Calculated properties

ScAl3N4 (Amm2) by r²SCAN => mean atomic volume 11.4 Å³/atom
In2GaAlP4 (Pmm2) by PBEsol => mean atomic volume 22.7 Å³/atom
Zn3MgCd2O6 (P1) by r²SCAN => m_e* 0.18 m_e
AuCu2 (Immm) by rSCAN => formation enthalpy -0.04 eV per atom
Mg3La (Fm-3m) by r²SCAN => mean atomic volume 26.2 Å³/atom; vs experiment: volume = 26.16 Å³/atom (diffraction)
Pd4NbTi (Pmmm) by PBEsol => bulk resistivity at room temperature 17.0 μΩ cm
TaCuGaAl (Pmmm) by r²SCAN => mean atomic volume 14.6 Å³/atom
Sn2CdHgSb4 (I-4) by HSE06 => formation enthalpy -0.06 eV per atom
Ba3PCl3 (Pm-3m) by BEEF-vdW (remark: without LO-TO splitting) => highest-frequency Γ mode without LO–TO splitting 159 1/cm
TiYSi (P4/nmm) by PET-OMat-S (machine-learned potential) => lowest ω_opt(Γ) (< 0 if imaginary) 121.5 1/cm
Ga3GeCN3 (Pm) by HSE12 => calculated minimum vertical band gap 3.645 eV
ZnBeTe2 (P3m1) by r²SCAN => calculated E_g 2.14 eV
MoV2TiO6 (R3), (11-20) plane strained biaxially by +2.4%, remaining dimensions unchanged by MS-B86bl => calculated E_g 0.00 eV
příbramite (CuSbSe2) by PBEsol => formation enthalpy -0.20 eV per atom; vs experiment: formation enthalpy = -98.4 kJ/mol, or -0.255 eV per atom (at 298 K, by electromotive force measurements)
Ge5SSe3Te (R3m), -0.5% (0001) biaxial strain by r²SCAN => calculated E_g 0.29 eV
Ge2Sn (I-4m2) by HSE12s => mean atomic volume 26.7 Å³/atom
GeSiC2 (R3m), +0.5% [0001] uniaxial strain by PET-OMAD-S (machine-learned potential) => mean atomic volume 11.5 Å³/atom
ZnTiSc2 (P4/mmm) by MS1 (remark: doubtful: it includes the strain energy of another functional's geometry) => formation enthalpy -0.13 eV per atom
Cu2GeS2Se (Imm2) by r²SCAN+D3(BJ)-ATM => density of states within about 0.2 eV of the Fermi energy 0.035 states/eV per atom
Ni3CoZr8 (P422) by LDA (remark: doubtful: it includes the strain energy of another functional's geometry) => formation enthalpy -0.32 eV per atom
Pd3Co (P4/mmm), -1% (001) biaxial strain by MEAM (force field) => mean atomic volume 13.7 Å³/atom
LaAuTe2 (Pnnm) by TPSSh => calculated E_g 2.02 eV
MgCuAl (Imma), at 5 GPa by HSE06 (remark: without LO-TO splitting) => highest-frequency Γ mode without LO–TO splitting 464 1/cm
MnCrNb2 (Fm-3m), -1% [001] uniaxial strain by PET-OMat-S (machine-learned potential) (remark: without LO-TO splitting) => highest-frequency Γ mode without LO–TO splitting 258 1/cm